Compound  Space group  Case  experimental value  Method  Mean atomic volume [Å^3/atom]
WIr<sub>3</sub>O<sub>8</sub>  Immm, orthorhombic  -  -  MACE-MPA-0 (machine-learned potential)  11.4
HfZn<sub>2</sub>O<sub>4</sub>  Fd-3m, cubic  -  -  DFT (r2SCAN)  11.6
InAlGa2Sb3As  Pm  -  -  PET-OMat-S (machine-learned potential)  30.1
Ca<sub>4</sub>N<sub>2</sub>ClI  P-6m2, hexagonal  at a pressure of 4 GPa  -  DFT (r2SCAN)  19.7
Zr<sub>2</sub>N<sub>2</sub>Te  P6<sub>3</sub>/mmc, hexagonal  under biaxial strain of +1% in the (0001) plane  -  r²SCAN+rVV10  16.8
InZnPtBa  R3m, rhombohedral  uniaxial strain ∥ [0001]: -0.75%  -  DFT (LDA)  24.9
AgZn<sub>5</sub>  P4/mmm, tetragonal  -  -  DFT-PBEsol  14.5
frankdicksonite (BaF<sub>2</sub>)  -  initial space group C2/m  volume 19.86 Å³/atom (diffraction)  PET-OMAD-S (machine-learned potential)  19.4